DFT results

crystal	symmetry	case	functional	remark	result	observed
YScSi2O7	C2	-	LDA	-	lattice constant a 6.642 angstrom; unit-cell parameter b 8.575 angstrom; lattice parameter c 4.663 angstrom; ρ 3.853 g/cm³; average nearest-neighbor distance 1.720 angstrom; average distance from Sc to its 6 nearest neighbors 2.093 angstrom	-
NiCuZn2	Pmmm	Co substituting for Cu, under -2.4% of biaxial strain in the (010) plane ({001} on the underlying tetragonal axes), 25% Co	GGA-PBE	-	lattice constant a 2.633 angstrom; unit-cell parameter b 3.524 angstrom; lattice parameter c 5.303 angstrom; average bond length at the dopant site (12 nearest neighbors) 2.589 angstrom; change in cell volume per atom -1.075 %	-
germanium-IV	-	-	GGA-PBEsol	-	lattice constant a 6.949 angstrom	a = 6.932 Å
vacancy-ordered double perovskite rubidium hexabromotellurate	Fm-3m	-	GGA-PBE	-	lattice constant a 11.09 angstrom; ρ 3.784 g/cm³; average nearest-neighbor distance 2.998 angstrom; average distance from Rb to its 12 nearest neighbors 3.923 angstrom	a = 10.713 Å (X-ray diffraction)
ordered Sb2S1.5Te1.5	-	Br atom occupying a Te lattice site (site 1 of 3) in a sheet, 1 in 6	GGA-PBEsol	-	lattice constant a 3.982 angstrom; unit-cell parameter b 7.214 angstrom; distance between the outermost atomic planes 7.204 angstrom; average bond length at the dopant site (6 nearest neighbors) 3.100 angstrom; change in the in-plane area per atom 1.900 %	-
Sr2NiTeO6	I4/m	-	r²SCAN	not the ground state	lattice constant a 5.549 angstrom; lattice parameter c 8.033 angstrom	-
ordered CdS0.75Se0.25	Pmm2	Mn atom occupying a Cd lattice site (next to 4 S), 1 in 16	r²SCAN	-	lattice constant a 4.188 angstrom; unit-cell parameter b 8.383 angstrom; lattice parameter c 5.914 angstrom; average bond length at the dopant site (4 nearest neighbors) 2.437 angstrom; change in cell volume per atom -0.969 %	-
ordered GaSe0.5S0.5	-	2D sheet	GGA-PBE	-	lattice constant a 3.732 angstrom; unit-cell parameter b 19.36 angstrom; average nearest-neighbor distance 2.414 angstrom; distance between the outermost atomic planes 4.959 angstrom; average distance from Ga to its 4 nearest neighbors 2.447 angstrom	-
IrSn2	Fm-3m	Pt atom occupying an Ir lattice site, 12.5% Pt	GGA-PBE	-	lattice constant a 6.454 angstrom; average bond length at the dopant site (8 nearest neighbors) 2.831 angstrom; change in cell volume per atom 0.712 %	-
lithium chloride	Immm	Cd atom occupying a Li lattice site, under +1.5% of biaxial strain in the (110) plane, 1 in 27	GGA-PBEsol	-	lattice constant a 3.609 angstrom; unit-cell parameter b 3.632 angstrom; lattice parameter c 5.137 angstrom; average bond length at the dopant site (6 nearest neighbors) 2.779 angstrom; change in cell volume per atom 1.544 %	-
ε-cobalt monosilicide	-	-	GGA-PBE	-	lattice constant a 4.429 angstrom; ρ 6.652 g/cm³; average nearest-neighbor distance 2.316 angstrom; shortest interatomic contact 2.316 angstrom	a = 4.438 Å (B20 (FeSi type)), density = 6.65 g/cm³ (cubic)
WSeTe	P6_3mc	vanadium atom occupying a W lattice site, under -1.5% of biaxial strain in the (0001) plane, 1 in 8	PBE+D3(BJ)	-	lattice constant a 3.336 angstrom; lattice parameter c 13.19 angstrom; average bond length at the dopant site (6 nearest neighbors) 2.571 angstrom; change in cell volume per atom -0.980 %	-